Computed values

Zr2NiRuBi2 (I-42d) / HSE06+SOC / Seebeck coefficient along a at zero doping and T = 600 K -99 μV/K / Seebeck coefficient along a at zero doping and T = 900 K -88 μV/K / thermoelectric power of the undoped crystal parallel to the c axis at 600 K 204 μV/K / thermoelectric power of the undoped crystal parallel to the c axis at 900 K 146 μV/K
CrGe2F6 (C2/c) / r²SCAN+U+rVV10 (remark: without LO-TO splitting) / top zone-centre optical mode 569 cm-1
CrWO3 (P2_1/c) / r²SCAN+U / Cr a-axis RMS displacement at 298 K 0.064 Å / √⟨u_b²⟩ of Cr at 298 K 0.056 Å / u_rms of Cr along c at 298 K 0.065 Å / W a-axis RMS displacement at 298 K 0.057 Å / √⟨u_b²⟩ of W at 298 K 0.053 Å / u_rms of W along c at 298 K 0.057 Å
Sr3Ga3N5 (P-1), conduction-band electrons / r²SCAN+SOC / maximum power factor per unit relaxation time (PF/τ) at 300 K 1.9 ×10¹⁰ W/(m K² s) / maximum power factor per unit relaxation time (PF/τ) at 600 K 5.3 ×10¹⁰ W/(m K² s) / maximum power factor per unit relaxation time (PF/τ) at 900 K 9.5 ×10¹⁰ W/(m K² s)
KAuO2 (Pmmm), at 600 K / r2SCAN / median speed of the phonons responsible for heat conduction along the hardest heat-flow direction 1.3 km s⁻¹ / median lifetime of phonons carrying heat along the worst-conducting direction 2.0 ps
BaCa5Te6 (C2/m) / r²SCAN+rVV10 / √⟨u²⟩ per Cartesian component for Ba at 0 K 0.040 Å / √⟨u²⟩ per Cartesian component for Ca at 0 K 0.056 Å / √⟨u²⟩ per Cartesian component for Te at 0 K 0.041 Å
Gd5Y11O24 (P1) / r²SCAN and HSE06 / wavenumber ν̃ of the most intense IR line 353 cm-1 / IR intensity of the most intense mode 3887 km/mol / sum of infrared (IR) band intensities 33506 km/mol / highest polar LO phonon frequency 619 cm-1
KIn3Cr2O8(OH)6 (R-3m), conduction-band electrons / HSE06+SOC (remark: The electrons are so heavy that they may hop rather than move in bands, which the calculation assumes) / Seebeck coefficient at 300 K and a carrier concentration of 1e+18 cm⁻³ -764 μV/K / Seebeck coefficient at 300 K and a carrier concentration of 1e+19 cm⁻³ -565 μV/K / Seebeck coefficient at 300 K and a carrier concentration of 1e+20 cm⁻³ -367 μV/K / Seebeck coefficient at 300 K and a carrier concentration of 1e+21 cm⁻³ -168 μV/K
MgZn2-type TiZn2, Zn 2p core level, reference: zinc, in space group 194 / r2SCAN / EB referred to the Fermi level 1021.40 eV / core-level shift (CLS) -0.40 eV / initial-state contribution to the core-level shift -0.16 eV / final-state contribution to the CLS -0.24 eV
ThAl4C4 (I4/m) / r2SCAN / E_hull 0.0 meV per atom / crystal binding energy relative to isolated atoms 5.97 eV/atom / mass density 5.72 g/cm^3 / formation energy per atom including spin-orbit coupling -0.332 eV/atom
V2WO8 (Cm) / r2SCAN / high-frequency dielectric constant 5.38 / refractive index 2.32 / optical birefringence 0.524 / electronic zero-frequency reflectivity R(0) 0.158 / clamped-ion polarisability 20.2 Å³ per formula unit / highest polar LO phonon frequency 1081 cm-1
RbZn(SO4)Cl (P2_1/c) / r2SCAN / mean atomic volume 18.3 Å3/atom [experiment: volume = 18.04 Å³/atom (diffraction)]